DFT results

According to DFT-r2SCAN, TaNb2VN4 (Pmm2) (at 3 GPa) has a lowest optical phonon at the zone centre (negative if imaginary) of 183.9 cm⁻¹.
At the rVV10 level, XeC2O4F2 (C2/m, monoclinic) (ε_biax = -4.5% in the (100) plane) (remark: doubtful) shows a hole mass (harmonic mean over directions) of 3.267 m_e.
At the DFT-r2SCAN level, Ba2FePbO6 (Fm-3m, cubic) (at 6 GPa) (remark: not the ground state) shows a density of states within about 0.2 eV of the Fermi level of 0.119 states/eV per atom, a spin polarisation near the Fermi level of 77.56 % and a largest spin moment on one atom of 3.290 μB.
At the mBJ level, Ba2CdSe2F2 (P-4m2, tetragonal) shows an onset of strong absorption (10 per μm) of 3.970 eV, a reflectance at 589 nm of 13.12 %, a refractive index at 589 nm of 2.136, an extinction coefficient at 589 nm of 0.000, a refractive index at 193 nm of 1.839 and an extinction coefficient at 193 nm of 1.485.
According to HISS, Fr2AsOF5 (I4mm) (-2.4% uniaxial strain along [110], other dimensions held) has an electron effective mass of 0.55 electron masses.
According to DFT-PBEsol, YAuO2 (P63/mmc, hexagonal) (uniaxially strained by -3% along [11-20]) has a calculated band gap of 2.41 eV.
According to LAK, TaRuPd4 (F-43m, cubic) (remark: doubtful: it includes the strain energy of another functional's geometry) has a formation energy of 0.21 eV per atom.
According to vdW-DF3-opt1, indium selenide bromide (P21/m, monoclinic) has an energy relative to the P63mc structure of 5.93 meV/atom.
According to DFT-PBEsol, CsHg (Pm-3m) has a bulk modulus of 9 GPa.
According to SevenNet-0 (machine-learned potential), Ac2HfN2Te2 (I4/mmm, tetragonal) (remark: without LO-TO splitting) has a highest zone-center phonon of 380 cm⁻¹.
At the rev-vdW-DF2 level, Ti2NbS3Te3 (P3m1, trigonal) (in the Hf2NbS3Te3 lattice) shows a density of states within about 0.2 eV of the Fermi level of 0.732 states/eV per atom.
According to DFT-PBEsol, Ca2HfO4 (I4/mmm, tetragonal) has a hole mass (harmonic mean over directions) of 1.361 m_e.
According to DFT-r2SCAN, NdVO3 (Pm-3m, cubic) (remark: doubtful) has a volume of 11.5 Å³ per atom. As measured, it has a volume of 11.77 Å³/atom (diffraction).
At the MACE-MPA-0 (machine-learned potential) level, LiHfNO (Pmmn, orthorhombic) (remark: doubtful: the cell is unstable against strain in DFT) shows a bulk modulus of 149 GPa.
According to DFT-PBEsol, MgSnSe2 (P-6m2, hexagonal) (in the MgZnSe2 lattice) has a calculated band gap of 0.00 eV.
At the CHGNet 0.3.0 (machine-learned potential) level, CoIn2GeO6 (R3, rhombohedral) shows a bulk modulus of 86 GPa.
At the WC level, beta-lead dioxide (ε_biax = +1% in the (001) plane) shows an energy relative to the unstrained cell of 1.283 meV/atom and a mean in-plane stress, positive in tension of 1.497 GPa.
At the HSEsol level, Sb3S4 (P63/m, hexagonal) shows a density of states within about 0.4 eV of the Fermi level of 0.330 states/eV per atom.
At the PET-OMAD-S (machine-learned potential) level, InAl5As4P2 (P3m1, trigonal) shows a bulk modulus of 70 GPa.
At the WC level, Ag2Sn5 (C2/m, monoclinic) (remark: doubtful: it includes the strain energy of another functional's geometry) shows a formation energy of 0.03 eV per atom.
At the DFT-PBEsol level, MgCd2Te3 (P3m1) shows a volume of 33.9 Å³ per atom.
At the r2SCAN+D3(BJ) level, C14H4Cl6N4 (P-1, triclinic) shows a volume of 13.6 Å³ per atom.
At the MACE-MPA-0 (machine-learned potential) level, Cd4SnS4Te (R3m, rhombohedral) shows an elastic constant C44 of 25.37 GPa, a Poisson's ratio (Hill average) of 0.342, a longitudinal speed of sound in a polycrystal of 3.798 km/s, a transverse speed of sound in a polycrystal of 1.860 km/s and an elastic Debye temperature of 218.6 K.
According to DFT-r2SCAN, UPtIn (P-62m) (+1.5% biaxial strain in the (10-10) plane) has a magnetic moment of 0.83 μB per atom. Measurements on unstrained UPtIn (Fe2P type, P-62m) find a saturation moment per atom of 0.0833 μB (polycrystal, 4.2 K, spontaneous moment).